DFT results

According to r²SCAN, AcBIn2Ru2 (P4/mmm, tetragonal) has a net spin moment of 0.00 Bohr magnetons per atom.
According to HSE06, BaO3Po (R-3c, rhombohedral) has a calculated minimum direct energy gap of 0.25 eV, a mass per unit volume of 7.77 g cm⁻³ and a formation energy ΔEcp relative to the most competing phases of 10 meV/atom.
At the r²SCAN+rVV10 level, K2Se3 (Cmc21, orthorhombic) shows a volume per atom of 29.9 Å3/atom. Experiment gives K2Se3 (Cmc21) a volume of 30.89 Å³/atom (diffraction).
At the r²SCAN level, Pd5HgIn4 (P4/mmm) shows a bandwidth of hyperbolic dispersion of 0.00 eV, a chroma of 11, a L* of 72, an a* of 11, a CIE b* of 1 and a minimum principal-axis plasma energy ħω_p,min of 6.53 eV.
At the r²SCAN level, CuTeCl (Cmcm) shows a net spin moment of 0.00 Bohr magnetons per atom.
According to r²SCAN+rVV10, BaSn3Sb2 (P-3m1) has a volume per atom of 30.4 Å3/atom.
At the r²SCAN level, chalcopyrite BeCN2 (I-42d) shows a volume per atom of 6.1 Å3/atom.
According to r²SCAN, Nb2Be (I4/mcm) has a volume per atom of 14.8 Å3/atom.